Calculated properties

## In4B4As3Bi5 [Pmm2]
PET-MAD-S 1.6 (machine-learned potential) results
remark: doubtful: it relaxed to a cell whose proportions differ from the given one's by over 8%
volume per atom: 26 Å³/atom

## ZrS₂ [I4₁/amd, tetragonal]
GFN1-xTB (tight binding) results
remark: doubtful: it relaxed to a cell whose proportions differ from the given one's by over 8%
volume per atom: 24 Å³/atom

## Mn2Re2O7 [I41/amd]
PBE+U results
volume per atom: 12 Å³/atom

## Sr₂TiSnO₆ [Fm3̄m, cubic]
SevenNet-0 (machine-learned potential) results
volume per atom: 13 Å³/atom

## Pt3Ni3Al2 [Pmmm]
PBE results
volume per atom: 13 Å³/atom

## BeS₃ [P4̄2₁m, tetragonal]
WC results
remark: doubtful: it relaxed to a cell whose proportions differ from the given one's by over 8%
volume per atom: 18 Å³/atom

## ZnSnO3 [R3c]
rigid-ion Morse (force field) results
volume per atom: 11 Å³/atom

## PtFe [Pm3̄m, cubic]
PBE results
remark: not the ground state
volume per atom: 14 Å³/atom
measured: PtFe (P4/mmm): volume = 13.80 Å³/atom (diffraction)

## TlSe-type InTe, at 6 gigapascals
PBE results
volume per atom: 28 Å³/atom
measured: InTe (Fm-3m) at ambient pressure: volume = 29.22 Å³/atom (diffraction)

## hcp Mn
MEAM (force field) results
volume per atom: 12 Å³/atom
measured: Mn (I-43m): volume = 12.20 Å³/atom (diffraction)

## TiVGe2 [Cmmm]
PET-OMat-S (machine-learned potential) results
volume per atom: 15 Å³/atom

## SiC [P-6m2]
PBEsol results
volume per atom: 9 Å³/atom
measured: SiC (27-layer polytype, R3m): volume = 10.34 Å³/atom (diffraction)

## Bi₂ScAlO₆ [P6̄m2, hexagonal]
LDA results
volume per atom: 13 Å³/atom

## In₈PAs₇ [I4̄2m, tetragonal], ε_biax = +1.5% in the (110) plane
MACE-MPA-0 (machine-learned potential) results
volume per atom: 30 Å³/atom

## HfMoCN [Pm, monoclinic], ε_biax = +0.5% in the (001) plane
PBEsol results
volume per atom: 12 Å³/atom

## HfSiC₂ [P6₃mc, hexagonal], at 10 gigapascals
WC results
volume per atom: 12 Å³/atom

## AuSbAsBr [P3m1, trigonal], at 2 gigapascals
PET-MAD-S 1.6 (machine-learned potential) results
volume per atom: 24 Å³/atom

## Hg₄Sb [R3̄m, rhombohedral], at 3 gigapascals
MACE-MPA-0 (machine-learned potential) results
volume per atom: 25 Å³/atom

## WMo₃O₁₂ [Pm, monoclinic], uniaxially strained by +0.75% along [100]
rVV10 results
volume per atom: 13 Å³/atom

## Hf₃ZrS₈ [Pmm2, orthorhombic]
PBE results
volume per atom: 21 Å³/atom

## LiNbO3-type MgSiO₃
r²SCAN results
volume per atom: 8 Å³/atom
measured: MgSiO3 (Pbca): volume = 10.40 Å³/atom (diffraction)

## Mg3Co2Ga [Fd-3m]
PBE results
volume per atom: 16 Å³/atom

## YbMn₂Sb₂ [P3̄m1, trigonal]
PBEsol results
volume per atom: 24 Å³/atom
measured: volume = 26.35 Å³/atom (diffraction)

## PtAu [P6̄m2, hexagonal], uniaxially strained by +1% along [0001]
r²SCAN results
volume per atom: 16 Å³/atom

## Li₄TiCO₆ [C2, monoclinic], ε_biax = -1% in the (001) plane
r²SCAN results
volume per atom: 10 Å³/atom

## InGaAlP₃ [P3m1, trigonal]
PET-OMAD-S (machine-learned potential) results
volume per atom: 22 Å³/atom

## delta-WN
LAK results
volume per atom: 10 Å³/atom
measured: volume = 10.23 Å³/atom (diffraction)

## Tl₂Ba₂CuO₆ [I4/mmm, tetragonal], ε_biax = +3% in the (100) plane
PET-OMAD-S (machine-learned potential) results
volume per atom: 16 Å³/atom
measured: unstrained Tl2Ba2CuO6 (Cmce): volume = 15.87 Å³/atom (diffraction)

## IrCo2Ga3 [P4/mmm], at 6 GPa
PBEsol results
volume per atom: 12 Å³/atom

## Al5P3Sb2 [R3m]
PBE results
volume per atom: 24 Å³/atom

## Nb₃Pb [Pm3̄m, cubic]
PBEsol results
volume per atom: 19 Å³/atom
measured: Nb3Pb (Pm-3n): volume = 18.96 Å³/atom (diffraction)

## Ba2RuVO6 [P4/mmm]
MACE-MPA-0 (machine-learned potential) results
volume per atom: 13 Å³/atom